Computed values

Crystal  Symmetry  System  Theory  Remark  Cell volume per atom [Å³/atom]  lab value
hexagonal Ag2CuNiIn4  P-6m2, No. 187  superlattice with a 1 + 1 repeat  HSE12  -  19.0  -
tetragonal Rb2CuAuC4  P4/mmm, No. 123  superlattice with a 3 + 3 repeat  PBEsol+D3  -  24.5  -
orthorhombic Ni2CuAl3  Cmmm, No. 65  -  GGA-PBEsol  -  12.1  -
MgTaPtAu  P4mm  3 + 3 superlattice  GGA-PBEsol  -  16.4  -
inverse Heusler Fe2CoGe  -  -  r²SCAN  -  11.5  -
orthorhombic CoNiCu2  Imm2, No. 44  -  PET-OMat-S (machine-learned potential)  -  11.3  -
tetragonal HfTiFe4Al2  P4/mmm, No. 123  superlattice with a 1 + 1 repeat  r²SCAN  -  12.7  -
monoclinic Fe3CuBi4Te4  Pm, No. 6  -  SevenNet-0 (machine-learned potential)  not the ground state; doubtful: it relaxed to a cell whose proportions differ from the given one's by over 8%  32.1  -
orthorhombic La2Ni2Au  Cmmm, No. 65  -  GGA-PBEsol  -  20.6  -
tetragonal AgAu2InBi2  P-4m2, No. 115  -  r²SCAN  -  25.4  -
orthorhombic IrCd2Sn2  Aea2, No. 41  superlattice with a 1 + 1 repeat  GGA-PBEsol  -  22.9  -
tetragonal NdYGa4Sb2  P4/mmm, No. 123  superlattice with a 2 + 2 repeat  GGA-PBEsol  doubtful: the cells may be in different spin or electronic states, so their differences needn't come from the stated change  21.4  -
orthorhombic Cu2AuGaSe2S2  Fmm2, No. 42  superlattice with a 1 + 1 repeat  r²SCAN  -  20.6  -
cubic BaZrO3  Pm-3m  -  MACE-MPA-0 (machine-learned potential)  -  15.4  volume 14.73 Å³/atom (diffraction)
tetragonal Zr8NiPtAlGa  P4, No. 75  superlattice with a 2 + 2 repeat  SevenNet-l3i5 (machine-learned potential)  -  20.3  -
Co2GaGe  Fm-3m  -  PET-OMat-S (machine-learned potential)  -  12.2  -
orthorhombic Nb2SeS  Pmm2, No. 25  superlattice with a 2 + 2 repeat  GGA-PBEsol  -  16.2  -
tetragonal ZrSnSi2O8  I-4, No. 82  superlattice with a 1 + 1 repeat  GGA-PBEsol  -  9.8  -
CsKNb2N4  F-43m  -  HSE  -  21.5  -
LaYAl2O6  P4/mmm  2 + 2 superlattice  SevenNet-l3i5 (machine-learned potential)  -  10.7  -
hexagonal SrAgBi  P6_3mc, No. 186  -  r²SCAN  -  30.2  SrAgBi (P63/mmc): volume 29.10 Å³/atom (diffraction)
trigonal MoWAl10  P312, No. 149  superlattice with a 1 + 1 repeat  EAM (force field)  -  17.0  -
orthorhombic CaNiPdGeSi  Pma2, No. 28  superlattice with a 2 + 2 repeat  GGA-PBEsol  -  16.5  -
rhombohedral Ta3Ti3Ge2  R32, No. 155  superlattice with a 1 + 1 repeat  PET-MAD-S 1.6 (machine-learned potential)  -  16.3  -